{"formula": "TaCo6Al5", "sg": "Cmmm", "case": "(010) surface, 18.3 Å film", "xc": "BEEF-vdW", "remark": "doubtful", "work function [eV]": 5.07}
{"formula": "chalcopyrite AgAlTe2", "case": "molybdenum replacing aluminum (Mo_{Al}), 1 of 8 replaced", "xc": "HISS", "computed widest gap near the Fermi level [eV]": 1.824, "computed gap between filled and empty levels [eV]": 1.824, "net spin moment of the cell [μB]": 1, "largest spin moment on one atom [μB]": 0.852, "experiment": "undoped AgAlTe2 (I-42d): band gap 2.27 eV (300 K, room-temperature measurement quoted from Tell et al.)"}
{"formula": "LaTi7Ni4 intermetallic", "sg": "I-4m2, No. 119", "case": "mid pair", "xc": "r2SCAN meta-GGA", "remark": "doubtful", "interaction energy of the pair (negative for attraction) [eV]": -0.284}
{"formula": "In3GaPSb3", "sg": "R3m", "case": "(11-20) surface, 11.1 Å film", "xc": "HISS", "computed smallest direct gap [eV]": 1.381}
{"formula": "IrAsTe", "sg": "P213", "xc": "PET-OMAD-S (machine-learned potential)", "volume [Å³/atom]": 19.7}
{"formula": "hafnium molybdenum germanide HfMoGe", "sg": "Pnma, No. 62", "case": "(001) surface, film 4.1 angstroms in thickness", "xc": "r²SCAN+D3(BJ)", "surface energy [J/m2]": 2.64}
{"formula": "NbV2", "sg": "P63/mmc", "case": "(10-10) surface, 13.1 Å film", "xc": "r²SCAN+SOC", "density of states within about 0.2 eV of the Fermi level [states/eV per atom]": 1.012}
{"formula": "niobium aluminum boride Nb4AlB", "sg": "P4/mcc, No. 124", "xc": "r2SCAN meta-GGA", "density of states within about 0.4 eV of the Fermi level [states/eV per atom]": 0.537}
{"formula": "ordered InP0.2As0.6Sb0.2", "sg": "C2, No. 5", "case": "sulfur replacing arsenic (S_{As}) (site 2 of 3), 1 of 9 replaced", "xc": "r²SCAN+SOC", "remark": "doubtful: it includes the strain energy of another functional's geometry", "substitution energy [eV]": 0.17}
{"formula": "iridium nickel silver oxide IrNi2AgO6", "sg": "R3, No. 146", "xc": "vdW-DF2", "density of states within about 0.4 eV of the Fermi level [states/eV per atom]": 0.683, "spin polarisation near the Fermi level [%]": 6.59, "largest spin moment on one atom [μB]": 0.990}
{"formula": "strontium palladium arsenide SrPdAs", "sg": "P6_3/mmc, No. 194", "case": "(11-20) surface, film 6.4 angstroms in thickness", "xc": "HSE06 hybrid DFT", "density of states within about 0.2 eV of the Fermi level [states/eV per atom]": 0.498}
{"formula": "ordered Sn0.3Ge0.4Si0.3", "sg": "Imm2, No. 44", "case": "gallium replacing tin (Ga_{Sn}) (site 2 of 3), 1 of 9 replaced", "xc": "HSE06 hybrid DFT", "computed widest gap near the Fermi level [eV]": 0.446, "computed gap between filled and empty levels [eV]": 0.000}
{"formula": "Hf2CoAu intermetallic", "sg": "P2_1/m, No. 11", "case": "(010) surface, film 8.3 angstroms in thickness", "xc": "DFT (PBEsol)", "work function [eV]": 4.15}
{"formula": "B2 RhIn", "case": "silicon replacing indium (Si_{In}), 1 of 16 replaced", "xc": "r2SCAN meta-GGA", "substitution energy [eV]": 0.21}
{"formula": "titanium vanadium carbide Ti2VC2", "sg": "C2/m, No. 12", "case": "neutral carbon vacancy (Vac_{C}) (next to 5 Ti and 1 V), 30-atom simulation cell", "xc": "r2SCAN meta-GGA", "mean outward shift of the defect site's first shell of neighbours [Å]": 0.066, "largest shift of a host atom [Å]": 0.178}
{"formula": "TaCoCuAl intermetallic", "sg": "P4mm, No. 99", "xc": "DFT-LDA", "remark": "doubtful: it includes the strain energy of another functional's geometry", "energy of formation [eV/atom]": -0.29}
{"formula": "Zr2WSi2", "sg": "P4/mbm", "case": "(100) surface, 10.0 Å film", "xc": "DFT (PBEsol)", "work function [eV]": 3.97}
{"formula": "strontium palladium silicide SrPd4Si4", "case": "(100) film, thickness: approx. 8 Å, indexing: ordered cell, substitution: Pt for outermost Pd", "xc": "HSE06 hybrid DFT", "work function [eV]": 4.40}
{"formula": "TaAu5 intermetallic", "sg": "Amm2, No. 38", "case": "hafnium replacing tantalum (Hf_{Ta}), 1 of 6 replaced", "xc": "MVS", "density of states within about 0.4 eV of the Fermi level [states/eV per atom]": 0.470}
{"formula": "NdZnAsO (101) surface", "sg": "P4/nmm, No. 129", "case": "film 3.6 angstroms in thickness", "xc": "DFT (PBEsol)", "computed band gap [eV]": 0.21, "experiment": "bulk NdZnAsO (P4/nmm): optical gap 1.9 eV (roughly, at an unstated temperature, by optical measurement)"}
{"formula": "Ti4InGeC2 (11-20) surface", "sg": "P-6m2, No. 187", "case": "film 4.6 angstroms in thickness", "xc": "N12", "work function [eV]": 3.27}
{"formula": "foordite (SnNb2O6)", "xc": "DSH", "computed widest gap near the Fermi level [eV]": 2.950, "computed gap between filled and empty levels [eV]": 2.950, "experiment": "optical gap 2.3 eV (powder, diffuse reflectance)"}
{"formula": "CoCu2Al4 intermetallic", "sg": "Cm, No. 8", "case": "(010) surface, film 4.1 angstroms in thickness", "xc": "DFT-LDA", "remark": "doubtful", "spin polarisation near the Fermi level [%]": -27.70}
{"formula": "Nb14MoIn", "sg": "P4/mmm", "case": "Ta substituting for Nb (site 2 of 5), 1 in 28", "xc": "DFT-LDA", "remark": "doubtful: it includes the strain energy of another functional's geometry", "substitution energy [eV]": 0.03}
{"formula": "lanthanum titanium niobium oxide LaTiNbO6", "sg": "C2, No. 5", "case": "nitrogen replacing oxygen (N_{O}) (site 2 of 6), 1 of 24 replaced", "xc": "HSEsol", "computed widest gap near the Fermi level [eV]": 2.389, "computed gap between filled and empty levels [eV]": 1.879, "net spin moment of the cell [μB]": 1, "largest spin moment on one atom [μB]": 0.669}
{"formula": "Sc4TiIr5 intermetallic", "sg": "P4/mmm, No. 123", "case": "(110) surface, film 6.5 angstroms in thickness", "xc": "DFT (PBEsol)", "surface energy [J/m2]": 2.11}
{"formula": "infinite-layer LaNiO2", "case": "aluminum replacing nickel (Al_{Ni}), 1 of 8 replaced", "xc": "r2SCAN meta-GGA", "lattice constant a [Å]": 3.939, "lattice constant c [Å]": 3.389, "mean distance from the doped site to its 4 nearest neighbours [Å]": 1.881, "change in volume per atom [%]": 0.108}
{"formula": "Y2PdGa intermetallic", "sg": "Fm-3m, No. 225", "xc": "WC", "density of states within about 0.4 eV of the Fermi level [states/eV per atom]": 0.677}
{"formula": "ZrSi2-type HfGe2 (110) surface", "case": "film 14.7 angstroms in thickness", "xc": "HLE17", "work function [eV]": 3.92}
{"formula": "tantalum iridium germanide TaIrGe", "sg": "P-43m, No. 215", "xc": "MACE-MPA-0 (machine-learned potential)", "bulk modulus [GPa]": 168}
{"formula": "In2CrTeO8", "sg": "Cmmm, No. 65", "xc": "MACE-MPA-0 (machine-learned potential)", "remark": "without LO-TO splitting", "top optical phonon [cm-1]": 702}
{"formula": "K2SiH6", "sg": "P-3m1", "case": "(11-20) surface, 10.6 Å film", "xc": "MS1", "ionization energy [eV]": 4.06}